Formula; Symmetry; Case; Functional; Remark; Result; measured
Sn13O24; P42/m; -; DFT-r2SCAN; -; "rigidity modulus 77 GPa; E 199 GPa"; -
monoclinic Sn3BaS4; Pm; -; AMSET without the carriers' screening of phonons (r2SCAN's bands fitted to HSE06's, with spin-orbit coupling); -; "μp at 600 K from AMSET 19 cm²/Vs; AMSET power factor S²σ at optimal hole doping at 600 K 4.5 μW/(cm K²); p-type Seebeck coefficient S (10¹⁹ cm⁻³, 600 K, AMSET) 311 uV/K; peak p-type ZT at 600 K with an assumed lattice thermal conductivity 0.24; AMSET hole mobility along the second-best axis at 600 K 24 cm²/Vs; polar optical phonon scattering rate of holes in the pure crystal at 600 K 192.0 per ps"; -
Bi(CO3)F; Amm2; (010) surface; r2SCAN+rVV10; -; surface energy 0.55 J/m²; -
tetragonal Au2BaO4; I4_1/a; -; B3LYP; -; volume 15.9 Å³ per atom; volume = 15.14 Å³/atom (diffraction)
trigonal Al13Be5C4N11; P3m1; -; r2SCAN+rVV10; -; volume 9.7 Å³ per atom; -
orthorhombic Ta2Ti4O13; Ima2; -; r2SCANh, of the electrons alone, at long wavelengths; -; "RI 2.504; birefringence δ 0.143"; -
rhombohedral Sn2TeSe; R3m; -; r2SCAN+rVV10; -; calculated band gap 0.17 eV; -
YBiZrO4Cl2; I4mm; (001) surface; r2SCAN+rVV10; may be polar; surface energy 0.34 J/m²; -